Ti4Ir2Si3Ge [#38]
functional: r2SCAN
volumetric mass density: 8.215 g/cm3
mean nearest-neighbour (NN) spacing: 2.461 angstrom
lattice constant a: 3.919 angstrom
lattice parameter b: 8.729 angstrom
lattice parameter c: 8.660 angstrom
Ir-site bond length averaged over the 4 nearest neighbours: 2.384 angstrom

cadmium lead selenide (CdPb4Se5) [#139]
functional: PBEsol
theoretical band-gap energy: 0.17 eV

palladium lead antimonide (Pd5PbSb) [#123]
functional: TM
remark: doubtful
index of refraction at 589 nm: 2.307

strontium zirconium selenide [#62], +0.5% uniaxial strain parallel to [001]
functional: MACE-MPA-0 (machine-learned potential)
E_strained − E_unstrained: 0.130 meV per atom
uniaxial stress σ (positive in tension): 0.316 GPa

magnesium iridium fluoride (MgIrF6) [#148]
functional: SevenNet-0 (machine-learned potential)
remark: without LO-TO splitting
ω_max(Γ): 613 cm⁻¹

NiRhAl4 [P3m1]
functional: PET-OMat-S (machine-learned potential)
lowest optical phonon frequency at Γ (imaginary shown as negative): 70.33 cm⁻¹

CuAgAl2S3Te [#8]
functional: PBEsol
ΔEf: -0.62 eV per atom

CdHgS2 [R3m], +1.5% biaxial strain in the (10-10) plane
functional: PBEsol
remark: doubtful: the gap is so narrow that the bands may be crossed or inverted
theoretical band-gap energy: 0.03 eV

Ni-Pt-Al compound Ni2PtAl3 [#156], (10-10) biaxial strain, ε∥ = +1%, ε⊥ = 0
functional: r²SCAN+SOC
mean density of states in a window of roughly ±0.2 eV centred on EF: 0.471 states/eV per atom

La3CuSnSe7 [P63]
functional: PBEsol
theoretical band-gap energy: 1.16 eV

Zr-Co compound ZrCo7 [#187]
functional: PBEsol
magnetic moment: 1.06 μB per atom

iridium telluride (Ir2Te) [#194]
functional: MS2
remark: doubtful: it includes the strain energy of another functional's geometry
ΔEf: 0.33 eV per atom

MoSi2-type Ti2Pd [I4/mmm]
functional: EAM (force field)
cell volume per atom: 17.2 A^3/atom
observed: volume = 16.00 Å³/atom (diffraction)

Mg-Zn-In-Al compound MgZnInAl2 [#107]
functional: rMS-RPBEl
remark: doubtful: it includes the strain energy of another functional's geometry
ΔEf: 0.03 eV per atom

Ti-Ag compound Ti4Ag3 [#139]
functional: GAM
mean density of states in a window of roughly ±0.2 eV centred on EF: 0.633 states/eV per atom

titanium(IV) oxide [#194]
functional: HSE06
theoretical band-gap energy: 4.93 eV
observed: TiO2 (phase not stated): band gap = 3.1 eV (298 K)

tantalum diarsenide [#12], +3% uniaxial strain parallel to [010]
functional: PET-OMAD-S (machine-learned potential)
E_strained − E_unstrained: 7.124 meV per atom
uniaxial stress σ (positive in tension): 4.480 GPa

CaLaFe4Ge4 [P4/mmm]
functional: HSE06
cell volume per atom: 18.6 A^3/atom

indium trifluoride [#167], (0001) biaxial strain, ε∥ = +1.5%, ε⊥ = 0
functional: PBEsol
remark: without LO-TO splitting
ω_max(Γ): 584 cm⁻¹

A15 trichromium silicide, +2% (001) biaxial strain
functional: SCAN
mean density of states in a window of roughly ±0.2 eV centred on EF: 0.656 states/eV per atom
E_strained − E_unstrained: 14.74 meV per atom
mean in-plane normal stress in the tension-positive convention: 10.59 GPa

Zn2SnSiO6 [#146]
functional: SevenNet-l3i5 (machine-learned potential)
G_Hill: 93.34 GPa
Young's modulus E in the Hill approximation: 241.8 GPa
elastic constant C11: 361.0 GPa
elastic constant C12: 159.4 GPa
elastic constant C13: 119.6 GPa
elastic constant C33: 278.2 GPa

ordered Mg0.25Hg0.75S [#160], (0001) biaxial strain, ε∥ = +2.4%, ε⊥ = 0
functional: BLYP+D3(BJ)
remark: doubtful: the gap is so narrow that the bands may be crossed or inverted
theoretical band-gap energy: 0.12 eV

chromium tin oxide (CrSn2O6) [#136]
functional: r2SCAN
magnetic moment: 0.22 μB per atom

cesium lithium chromium hydride (Cs2LiCrH6) [#164], using the Rb2LiCrH6 cell parameters
functional: PBEsol
mean nearest-neighbour (NN) spacing: 2.001 angstrom
Cs-site bond length averaged over the 18 nearest neighbours: 3.267 angstrom

Ta-V-Mo compound TaV2Mo3 [#139], using the TaNb2Mo3 cell parameters
functional: optB88-vdW
mean density of states in a window of roughly ±0.4 eV centred on EF: 0.954 states/eV per atom

hafnium niobium molybdenum nitride (Hf4NbMoN6) [#38]
functional: r2SCAN
ΔEf: -1.53 eV per atom

Hf3Ti5C4S2O2 [Pm], on the lattice of Hf3Zr5C4S2O2
functional: r2SCAN
mean density of states in a window of roughly ±0.4 eV centred on EF: 0.406 states/eV per atom

sodium telluride (NaTe3) [#12]
functional: PBEsol
cell volume per atom: 35.6 A^3/atom

carbon bisulfide [#64]
functional: HSE06+BSE
median energy of optical transitions: 7.111 eV

V-Nb compound V9Nb2 [#12]
functional: r2SCAN
volumetric mass density: 6.853 g/cm3
mean nearest-neighbour (NN) spacing: 2.583 angstrom
lattice constant a: 14.46 angstrom
lattice parameter b: 4.236 angstrom
lattice parameter c: 5.096 angstrom
∠(a, c) of the conventional cell: 90.49 °

Sn4SeS5Te2 [#1]
functional: r²SCAN+SOC
remark: doubtful: it includes the strain energy of another functional's geometry
ΔEf: -0.35 eV per atom

InBiS2 [R-3m], +2.4% biaxial strain in the (0001) plane
functional: WC
cell volume per atom: 26.9 A^3/atom